1. La₂GeSi in Amm2, No. 38: PET-OMAD-S (machine-learned potential) volume 25.7 Å³/atom
2. Sc₂SbSe in P4/mmm, No. 123: r²SCAN volume 23.1 Å³/atom
3. Y₃GaN in Pm-3m, No. 221: GGA-PBEsol volume 20.7 Å³/atom
4. Mg2LaAgF8 in I4/mmm: GGA-PBEsol volume 12.6 Å³/atom
5. InB4NAs4 in R3m: GFN1-xTB (tight binding) volume 13.4 Å³/atom
6. BaCa2P2 in P-3m1: rev-vdW-DF2 volume 30.9 Å³/atom
7. LuSc₃S₄F₄ in I4mm, No. 107, +2.25% (110) biaxial strain: GGA-PBEsol volume 14.1 Å³/atom
8. Pt₂Cu₅Ni in I4/mmm, No. 139: GGA-PBEsol volume 12.2 Å³/atom
9. SrTaP₂O₈ in C2/m, No. 12, -2% (001) biaxial strain: PET-OMAD-S (machine-learned potential) volume 13.3 Å³/atom
10. Cd3ZnS4 in Pmm2: Stillinger-Weber (force field) volume 23.5 Å³/atom
11. Zn5HgO6 in C2/m: HSE volume 10.6 Å³/atom
12. CaLiPb in I4/mmm, No. 139: OFR2 volume 26.2 Å³/atom; vs lab value: CaLiPb (P-6m2): volume = 25.73 Å³/atom (293 K, diffraction)